inverse perovskite PbBa₃O [Pm3̄m] / PBE / formation energy: -1.36 eV per atom
AlNaSi [P4/nmm] / r2SCAN / formation energy: -0.15 eV per atom
CsCl-type CdCa / optB88-vdW / density of states within about 0.2 eV of the Fermi level: 0.677 states/eV per atom / mean Fermi velocity: 6.770 10⁵ m/s
TaHf₂C₃ [P3̄m1] / LDA / elastic constant C33: 555.8 GPa / elastic constant C44: 243.8 GPa / Poisson's ratio (Hill average): 0.202 / longitudinal speed of sound in a polycrystal: 6.558 km/s / transverse speed of sound in a polycrystal: 4.009 km/s / elastic Debye temperature: 583.2 K
NaCl / PBE / volume: 23.0 Å³ per atom; vs measured: volume = 22.43 Å³/atom (298 K, diffraction)
PtAg [P3̄m1] / PET-OMAD-S (machine-learned potential) / shear modulus (Hill average): 60.36 GPa / Young's modulus (Hill average): 163.0 GPa / elastic constant C11: 310.5 GPa / elastic constant C12: 147.2 GPa / elastic constant C13: 114.2 GPa / elastic constant C33: 272.0 GPa
B2 AgMg / PBEsol / volume: 17.7 Å³ per atom; vs measured: volume = 16.85 Å³/atom (diffraction)
ordered Mg₀.₅Zn₀.₅Se [R3̄m] / PET-MAD-S 1.6 (machine-learned potential) / shear modulus (Hill average): 31.66 GPa / Young's modulus (Hill average): 82.74 GPa / elastic constant C11: 120.9 GPa / elastic constant C12: 51.84 GPa / elastic constant C13: 41.69 GPa / elastic constant C33: 130.0 GPa
fluorite-type CoSi₂, 5 GPa / r2SCAN / phonon-limited resistivity at 300 K: 8.2 μΩ cm; vs measured: CoSi2 (fluorite, Fm-3m) at ambient pressure: resistivity = 15 μΩ cm (298 K, approximate)
ilmenite-type NbLiO₃ [R3̄] / PBEsol / bulk modulus: 89 GPa; vs measured: NbLiO3 (R3c): bulk modulus = 112 GPa
rock salt BaSe [Fm3̄m], (001) biaxial strain, ε_∥ = +2%, ε_⊥ = 0 / PBEsol / energy relative to the unstrained cell: 8.228 meV/atom / mean in-plane stress, positive in tension: 1.866 GPa
WC-type MoP, 16 GPa / PBEsol / resistivity from phonons at 300 K (in the basal plane): 9.355 μΩ cm / resistivity from phonons at 300 K (along c): 6.819 μΩ cm / electron-phonon coupling constant λ: 0.254 / electrons' mean free path at 300 K: 13.35 nm
Ir, 10 GPa / PBEsol / electron-phonon coupling constant λ: 0.370 / electrons' mean free path at 300 K: 10.18 nm; vs measured: Ir (fcc, Fm-3m) at ambient pressure: electron–phonon coupling constant = 0.35
zinc-blende CdTe [F-43m], +0.8% uniaxial strain along [110] / PBEsol+D3 / computed smallest direct gap: 0.833 eV; vs measured: unstrained CdTe (F-43m): band gap = 1.44 eV
half-Heusler SnAuLu / PBEsol / volume: 23.5 Å³ per atom; vs measured: volume = 23.58 Å³/atom (diffraction)
Li₈SeO₃ [Pm3̄m] / PBE / electron effective mass: 0.56 electron masses
In₂Zn [Fm3̄m] / PBEsol / density: 7.122 g/cm³ / mean distance to the nearest neighbour: 2.816 Å / lattice constant a: 6.504 Å / mean distance from the Zn site to its 8 nearest neighbours: 2.816 Å
hexagonal La2O3 [P-3m1], +1% uniaxial strain along [11-20] / PBEsol / volume: 16.0 Å³ per atom; vs measured: unstrained La2O3 (Ia-3): volume = 18.62 Å³/atom (diffraction)
ordered Mo₀.₅W₀.₅Al₃ [P4/mmm] / PBEsol / density: 6.161 g/cm³ / mean distance to the nearest neighbour: 2.682 Å / lattice constant a: 3.793 Å / lattice constant c: 8.274 Å / mean distance from the Mo site to its 12 nearest neighbours: 2.767 Å
PtNb [P6₃/mmc] / r2SCAN+SOC / density of states within about 0.2 eV of the Fermi level: 0.891 states/eV per atom / mean Fermi velocity: 3.602 10⁵ m/s
MoTaC₂ [P3̄m1] / LDA (remark: doubtful: it includes the strain energy of another functional's geometry) / formation energy: -0.13 eV per atom
Al₃P₂As [Imm2] / TPSS / formation energy: -0.59 eV per atom
rutile OsO₂, (110) biaxial strain, ε = -1.5% / PBEsol / strain normal to the (110) plane: 0.775 %
Zn₂CaSb₂ [P3̄m1], (0001) biaxial strain, ε = -1% / SevenNet-l3i5 (machine-learned potential) / energy relative to the unstrained cell: 1.174 meV/atom / mean in-plane stress, positive in tension: -0.718 GPa
NiAs-type ScTe [P63/mmc] / r2SCAN / volume: 25.7 Å³ per atom
L12 Pd₃Ti [Pm3̄m] / PBEsol (remark: doubtful) / density of states within about 0.2 eV of the Fermi level: 0.323 states/eV per atom
Hf₂ZrC₃ [P3̄m1] / r2SCAN / density of states within about 0.2 eV of the Fermi level: 0.121 states/eV per atom
rock-salt MgS [Fm-3m], +2% uniaxial strain along [001] / GW (G₀W₀@PBE) / computed smallest direct gap: 5.068 eV
ordered In₀.₅Al₀.₅P [P3m1] / PBE0@PBE / computed smallest direct gap: 3.065 eV; vs measured: In0.5Al0.5P (alloy, F-43m): smallest direct gap = 2.69 eV (film, 5 K)
B2 RuSc / PBEsol (remark: without LO-TO splitting) / highest zone-center phonon: 218 cm⁻¹
ordered Al₀.₇₅Ga₀.₂₅Sb [P4̄3m] / HSEsol (remark: doubtful: it includes the strain energy of another functional's geometry) / energy of mixing from GaSb and AlSb in the F-43m structure: 2.182 meV/atom
3R-InAgO₂, (0001) biaxial strain, ε = +1% / PBEsol / shear modulus (Hill average): 31.51 GPa / Young's modulus (Hill average): 86.84 GPa / elastic constant C11: 164.4 GPa / elastic constant C12: 68.30 GPa / elastic constant C13: 86.99 GPa